Q: What does v2-sregTM give for TaMo8 (space group I4/mmm) (+0.75% shear, axes [001] and [100])?
A: The theoretical band gap is 0.00 eV.

Task: estimate the HSEsol result for TaTiMoRh (space group P4mm).
Answer: theoretical band gap 0.00 eV

As measured, FeAs2 (Pnnm) has a band gap of 0.22 eV.
Q: What does MN12-SX give for loellingite FeAs2?
A: The theoretical band gap is 1.59 eV.

Q: What does HSE06+D3(BJ) give for TaB2F8 (space group C2/m)?
A: The theoretical band gap is 0.00 eV.

In experiments on unstrained PdIn (B2, Pm-3m), the band gap is 0 eV (a metal, no gap).
Q: What does r2SCAN meta-GGA give for B2 PdIn (-1% biaxial strain parallel to (111))?
A: The theoretical band gap is 0.00 eV.

In the lab, unstrained Mg (P63/mmc) shows a band gap of 0 eV (a metal, no gap).
Task: estimate the WC result for hcp Mg (space group P6_3/mmc) (uniaxially strained by -3.6% along [11-20]).
Answer: theoretical band gap 0.00 eV

Task: estimate the r2SCAN-L result for Zr3ZnC (space group Pm-3m).
Answer: theoretical band gap 0.00 eV

Task: estimate the HSE06 hybrid DFT result for BaPtSn3 (space group I4mm) (in the BaPtGe3 lattice).
Answer: theoretical band gap 0.00 eV

Q: What does GW (G0W0 from PBEsol) give for In3GaAl2P6 (space group P-4m2)?
A: The theoretical band gap is 2.05 eV.

Q: What does GW (G0W0 from PBEsol) give for alpha-SrSiO3 (space group C2/c) (+2.4% biaxial strain in the (001) plane)?
A: The theoretical band gap is 6.94 eV.

Q: What does DFT (PBEsol) give for MgAgInGa (space group Cm)?
A: The theoretical band gap is 0.00 eV.

Task: estimate the DFT (PBEsol) result for YFe2Ga2C (space group P4/mmm) (+1.5% biaxial strain parallel to (001)).
Answer: theoretical band gap 0.00 eV

Q: What does HSE06 hybrid DFT give for Ga2Sc3N5 (space group R3m)?
A: The theoretical band gap is 3.34 eV.

Task: estimate the rev-vdW-DF2 result for RbPS2 (space group Cc).
Answer: theoretical band gap 1.85 eV

Q: What does DFT (PBEsol) give for In2AlSbAs2 (space group Cm) (remark: doubtful: the gap is so narrow that the bands may be crossed or inverted)?
A: The theoretical band gap is 0.02 eV.

Q: What does HSE12 give for In2Ga2AlSb5 (space group R3m)?
A: The theoretical band gap is 0.55 eV.

Q: What does HSE12 give for Cu3Ag3O2 (space group P1) (remark: doubtful)?
A: The theoretical band gap is 0.39 eV.

Task: estimate the DD-r2SCANH result for In2SeS (space group Cm) (+2% uniaxial strain along [010]).
Answer: theoretical band gap 1.85 eV

As measured, Sn4Se3S (alloy, Pnma) has a band gap of 0.99 eV (77 K).
Task: estimate the rVV10 result for Sn4Se3S (space group Cm).
Answer: theoretical band gap 0.55 eV

Q: What does r2SCAN meta-GGA give for MnFeGa2 (space group Fm-3m) (on the lattice of MnFeAl2)?
A: The theoretical band gap is 0.00 eV.

Task: estimate the HSE06 hybrid DFT result for Rb2K3AgO2Te (space group Pmm2) (under biaxial strain of +3% in the (100) plane, other dimensions fixed).
Answer: theoretical band gap 2.46 eV

When unstrained ZrS2 (1T, P-3m1) is measured, the band gap is 1.68 eV.
Q: What does r2SCAN0 give for ZrS2 (space group R-3m) (-3% biaxial strain parallel to (0001))?
A: The theoretical band gap is 2.22 eV.

Task: estimate the DFT (PBEsol) result for Au3B2 (space group R-3c).
Answer: theoretical band gap 0.00 eV

Q: What does r2SCAN meta-GGA give for BaNiZnBr6 (space group P312)?
A: The theoretical band gap is 2.17 eV.